r²SCAN+U+rVV10 with independent particles and r²SCAN+U+rVV10's gap, at long wavelengths predicts that cobalt bromide in P-3m1 (on the r2SCAN+U+rVV10 structure) has a n of 2.12 and a double refraction of 0.0712.
revPBE+D3 predicts that thulium orthoferrite in Pnma (remark: of the electrons alone, at long wavelengths) has a n of 3.40 and a double refraction of 0.233.
In the lab, PbTe (Fm-3m) shows a refractive index of 5.7 (rock salt, 300 K). DFT (LDA) gives rock-salt lead(II) telluride in Fm-3m (remark: of the electrons alone, at long wavelengths) a n of 5.74 and a double refraction of 0.000.
When SnO2 (P42/mnm) is measured, the refractive index is 2.1 and the size of the birefringence is 0.1 (cassiterite, single crystal, at 589 nm). revPBE gives rutile stannic oxide in P42/mnm (remark: of the electrons alone, at long wavelengths) a n of 2.22 and a double refraction of 0.0574.
DFT (PBE) gives barium nickel tantalate in P-3m1 (remark: of the electrons alone, at long wavelengths) a n of 2.32 and a double refraction of 0.00805.
In the lab, RbTiO(AsO4) (Pna21) shows a refractive index of 1.8364 (single crystal, at 587.56 nm, least principal value, 293 K) and a size of the birefringence of 0.0782 (at 1064 nm). DFT (PBEsol) predicts that rubidium titanyl arsenate in Pna21 (remark: of the electrons alone, at long wavelengths) has a n of 1.97 and a double refraction of 0.123.
DFT (PBEsol) predicts that ilmenite-type nickel(II) titanate (remark: of the electrons alone, at long wavelengths) has a n of 3.16 and a double refraction of 0.0526.
r²SCAN0 gives Ba3MgNb2O9 in P-3m1 (remark: of the electrons alone, at long wavelengths) a n of 2.02 and a double refraction of 0.0261.
As measured, CoCl2 (R-3m) has a refractive index of 1.51 (at 630 nm). r²SCAN+U+rVV10 with independent particles and G0W0's gap, at long wavelengths gives CdCl2-type cobalt(II) chloride in R-3m (on the r2SCAN+U+rVV10 structure) a n of 1.94 and a double refraction of 0.0719.
RPBE gives weissbergite (thallium antimony sulfide) in P-1 (remark: of the electrons alone, at long wavelengths) a n of 2.35 and a double refraction of 1.14.
Measurements on LiGaO2 (Pna21) find a refractive index of 1.7791 (single crystal, at 500 nm, greatest principal value). BLYP predicts that β-lithium gallium oxide (remark: of the electrons alone, at long wavelengths) has a n of 1.81 and a double refraction of 0.0404.
Experiment gives MnWO4 (P2/c) a refractive index of 2.22 (huebnerite, at 589 nm) and a size of the birefringence of 0.13 (hübnerite, single crystal, at 589 nm). PBE+D3 gives manganese(II) tungstate in P2/c (remark: D3 may have made this false; of the electrons alone, at long wavelengths) a n of 2.92 and a double refraction of 0.441.
In experiments on NdScO3 (Pnma), the refractive index is 2.15 (film, ellipsometry at 400 nm). DFT (PBE) gives orthorhombic perovskite neodymium scandate (remark: of the electrons alone, at long wavelengths) a n of 2.21 and a double refraction of 0.0614.
PBEsol+U gives spinel cobalt chromite (remark: of the electrons alone, at long wavelengths, on the crystal relaxed again in that) a n of 2.44.
BLYP gives Ga2BaSi2O8 in C2/c (remark: of the electrons alone, at long wavelengths) a n of 1.67 and a double refraction of 0.0118.
PBE0 predicts that BiMg2VO6 in Pnma (remark: of the electrons alone, at long wavelengths) has a n of 1.88 and a double refraction of 0.138.
In experiments on NaCl (Fm-3m), the refractive index is 1.5442 (at 589 nm, 293 K). r²SCAN+D3 predicts that table salt (remark: of the electrons alone, at long wavelengths) has a n of 1.56 and a double refraction of 0.000.
revPBE+D3 gives aluminum molybdate in P21/c (remark: D3 may have made this false; of the electrons alone, at long wavelengths) a n of 1.81 and a double refraction of 0.0243.
Experiment gives ZnF2 (P42/mnm) a refractive index of 1.497 (rutile, single crystal). r²SCANh predicts that rutile zinc difluoride in P42/mnm (remark: of the electrons alone, at long wavelengths) has a n of 1.53 and a double refraction of 0.0311.
In experiments on BaWO4 (I41/a), the refractive index is 1.84. PBE+D3 predicts that scheelite-type barium tungstate (remark: of the electrons alone, at long wavelengths) has a n of 1.85 and a double refraction of 0.000225.
DFT (PBE) gives orthorhombic lithium copper vanadate (remark: of the electrons alone, at long wavelengths) a n of 2.57 and a double refraction of 0.698.
PBE+U predicts that Na2W2O7 in Cmce (remark: of the electrons alone, at long wavelengths) has a n of 1.77 and a double refraction of 0.189.
Experimentally, ZnTe (F-43m) has a refractive index of 2.98 (visible). revPBE predicts that ZnTe in F-43m (remark: of the electrons alone, at long wavelengths) has a n of 2.99 and a double refraction of 0.000.
In the lab, Ca3ZrSi2O9 (P21/c) shows a refractive index of 1.652 (baghdadite, at 589 nm, least principal value). DFT (r2SCAN) predicts that Ca3ZrSi2O9 in P21/c (remark: of the electrons alone, at long wavelengths) has a n of 1.77 and a double refraction of 0.0273.
Experiment gives SrMoO4 (I41/a) a refractive index of 1.91 (at 589 nm). RPBE gives scheelite-type strontium molybdate (remark: of the electrons alone, at long wavelengths) a n of 1.84 and a double refraction of 0.00522.
DFT (r2SCAN) gives Li2MoO4 in R-3 (on the r2SCAN+D4 structure) (remark: of the electrons alone, at long wavelengths) a n of 1.67 and a double refraction of 0.00300.
DFT (PBEsol) predicts that α-Bi2O5Se (remark: of the electrons alone, at long wavelengths) has a n of 2.29 and a double refraction of 0.136.
Experimentally, CaCO3 (Pnma) has a refractive index of 1.63 (aragonite, at 589 nm, average over directions) and a size of the birefringence of 0.155 (aragonite, at 589 nm, gamma minus alpha). r²SCAN with independent particles and r²SCAN's gap, at long wavelengths predicts that aragonite calcium carbonate (on the r2SCAN structure) has a n of 1.72 and a double refraction of 0.198.
In experiments on Mg3(BO3)2 (Pnnm), the refractive index is 1.6725 (kotoite, single crystal, at 589 nm, greatest principal value, artificial crystal, prism). HSEsol predicts that Mg3(BO3)2 in Pnnm (remark: of the electrons alone, at long wavelengths) has a n of 1.65 and a double refraction of 0.0195.
HSEsol predicts that silver dimolybdate in P-1 (remark: of the electrons alone, at long wavelengths) has a n of 2.16 and a double refraction of 0.166.
In experiments on MgF2 (P42/mnm), the refractive index is 1.37 (at 2200 nm, Irtran-1) and the size of the birefringence is 0.012 (single crystal, at 589.3 nm). DFT (PBEsol) gives tetragonal magnesium fluoride (on the r2SCAN structure) (remark: on the structure from r²SCAN, of the electrons alone, at long wavelengths) a n of 1.43 and a double refraction of 0.0130.
Measurements on CaSe (Fm-3m) find a refractive index of 2.274 (B1, at 589 nm). DFT (r2SCAN) predicts that rock-salt CaSe in Fm-3m (on the r2SCAN+rVV10 structure) (remark: of the electrons alone, at long wavelengths) has a n of 2.26 and a double refraction of 0.000.